{"compound": "HfZrC2", "space_group": "P4/mmm", "system": "on the lattice of HfTiC2", "method": "PET-MAD-S 1.6 (machine-learned potential)", "modulus of rigidity (Hill average) [GPa]": 212.8, "Hill-averaged Young's modulus [GPa]": 525.4, "elastic constant C11 [GPa]": 589.1, "elastic constant C12 [GPa]": 264.1, "elastic constant C13 [GPa]": 129.8, "elastic constant C33 [GPa]": 741.5}
{"compound": "TaAs", "space_group": "I41md", "method": "PBE", "modulus of rigidity (Hill average) [GPa]": 88.69, "Hill-averaged Young's modulus [GPa]": 227.7, "elastic constant C11 [GPa]": 286.7, "elastic constant C12 [GPa]": 150.6, "elastic constant C13 [GPa]": 119.8, "elastic constant C33 [GPa]": 239.7}
{"compound": "GeSi₁₁", "space_group": "P3m1", "method": "SevenNet-l3i5 (machine-learned potential)", "modulus of rigidity (Hill average) [GPa]": 46.86, "Hill-averaged Young's modulus [GPa]": 119.8, "elastic constant C11 [GPa]": 157.8, "elastic constant C12 [GPa]": 59.83, "elastic constant C13 [GPa]": 52.92, "elastic constant C33 [GPa]": 164.2}
{"compound": "BaPbNb₂O₆", "space_group": "P4/mmm", "method": "MACE-MPA-0 (machine-learned potential)", "modulus of rigidity (Hill average) [GPa]": 56.62, "Hill-averaged Young's modulus [GPa]": 152.7, "elastic constant C11 [GPa]": 285.8, "elastic constant C12 [GPa]": 110.2, "elastic constant C13 [GPa]": 114.4, "elastic constant C33 [GPa]": 257.8}
{"compound": "In5GaSb6", "space_group": "P-4m2", "method": "PET-MAD-S 1.6+D3(BJ) (machine-learned potential)", "modulus of rigidity (Hill average) [GPa]": 22.73, "Hill-averaged Young's modulus [GPa]": 58.41, "elastic constant C11 [GPa]": 80.02, "elastic constant C12 [GPa]": 19.51, "elastic constant C13 [GPa]": 35.95, "elastic constant C33 [GPa]": 65.00}
{"compound": "ordered Sn₀.₅Ge₀.₂₅Si₀.₂₅O₂", "space_group": "Pmmm", "method": "MACE-MPA-0 (machine-learned potential)", "modulus of rigidity (Hill average) [GPa]": 103.5, "Hill-averaged Young's modulus [GPa]": 264.7, "ν (Hill average)": 0.279, "polycrystalline P-wave velocity [km s⁻¹]": 7.527, "speed of sound (shear waves, polycrystal) [km s⁻¹]": 4.165, "Debye temperature Θ_D from the average sound velocity [K]": 624.7}
{"compound": "CsCdAs3O6", "space_group": "R3", "method": "MACE-MPA-0+D3(BJ) (machine-learned potential)", "modulus of rigidity (Hill average) [GPa]": 6.37, "Hill-averaged Young's modulus [GPa]": 17.35, "elastic constant C11 [GPa]": 20.21, "elastic constant C12 [GPa]": 17.50, "elastic constant C13 [GPa]": 15.25, "elastic constant C33 [GPa]": 73.67}
{"compound": "Ge₅Sn₇", "space_group": "P3m1", "method": "MACE-MPA-0 (machine-learned potential)", "modulus of rigidity (Hill average) [GPa]": 14.93, "Hill-averaged Young's modulus [GPa]": 40.27, "elastic constant C11 [GPa]": 65.04, "elastic constant C12 [GPa]": 34.53, "elastic constant C13 [GPa]": 29.62, "elastic constant C33 [GPa]": 82.24}
{"compound": "YGaAlN₃", "space_group": "C2/m", "method": "PET-OMAD-S (machine-learned potential)", "modulus of rigidity (Hill average) [GPa]": 65.38, "Hill-averaged Young's modulus [GPa]": 173.0, "ν (Hill average)": 0.323, "polycrystalline P-wave velocity [km s⁻¹]": 6.598, "speed of sound (shear waves, polycrystal) [km s⁻¹]": 3.375, "Debye temperature Θ_D from the average sound velocity [K]": 506.5}
{"compound": "vacancy-ordered double perovskite Rb₂TeBr₆", "method": "PBE", "modulus of rigidity (Hill average) [GPa]": 4.53, "Hill-averaged Young's modulus [GPa]": 11.64, "elastic constant C11 [GPa]": 13.83, "elastic constant C12 [GPa]": 6.59, "elastic constant C44 [GPa]": 5.27}
{"compound": "SnSi5C6", "space_group": "P3m1", "method": "MACE-MPA-0 (machine-learned potential)", "modulus of rigidity (Hill average) [GPa]": 131.3, "Hill-averaged Young's modulus [GPa]": 322.0, "elastic constant C11 [GPa]": 389.4, "elastic constant C12 [GPa]": 116.3, "elastic constant C13 [GPa]": 77.35, "elastic constant C33 [GPa]": 445.6}
{"compound": "PbSrF₄", "space_group": "R3̄m", "method": "PBEsol", "modulus of rigidity (Hill average) [GPa]": 28.70, "Hill-averaged Young's modulus [GPa]": 76.40, "elastic constant C11 [GPa]": 112.4, "elastic constant C12 [GPa]": 55.71, "elastic constant C13 [GPa]": 57.98}
{"compound": "K₂TaSbO₆", "space_group": "P4/mmm", "method": "PBEsol", "modulus of rigidity (Hill average) [GPa]": 125.1, "Hill-averaged Young's modulus [GPa]": 305.8, "ν (Hill average)": 0.222, "polycrystalline P-wave velocity [km s⁻¹]": 7.470, "speed of sound (shear waves, polycrystal) [km s⁻¹]": 4.467}
{"compound": "Ga₃BAs₄", "space_group": "P4̄3m", "method": "GFN1-xTB (tight binding)", "modulus of rigidity (Hill average) [GPa]": 31.99, "Hill-averaged Young's modulus [GPa]": 83.15, "elastic constant C11 [GPa]": 102.8, "elastic constant C12 [GPa]": 52.35, "elastic constant C44 [GPa]": 37.50, "ν (Hill average)": 0.300}
{"compound": "ordered Ge₀.₂₅Si₀.₇₅", "space_group": "P4̄m2", "method": "revTPSS", "modulus of rigidity (Hill average) [GPa]": 59.17, "Hill-averaged Young's modulus [GPa]": 144.9, "elastic constant C11 [GPa]": 174.7, "elastic constant C12 [GPa]": 30.68, "elastic constant C13 [GPa]": 57.71}
{"compound": "NaBr", "space_group": "P6₃/mmc", "system": "wurtzite starting geometry", "method": "AM05", "modulus of rigidity (Hill average) [GPa]": 4.40, "Hill-averaged Young's modulus [GPa]": 12.02, "relative energy E_rel vs. the CsCl-type polymorph [meV/atom]": -114.7, "ν (Hill average)": 0.366, "expt.": "NaBr (Fm-3m): shear modulus 11.6 GPa, Young's modulus 29 GPa; NaBr (rock salt, Fm-3m): Poisson's ratio 0.264 (295 K, Hill average of single-crystal constants, ultrasonic pulse)"}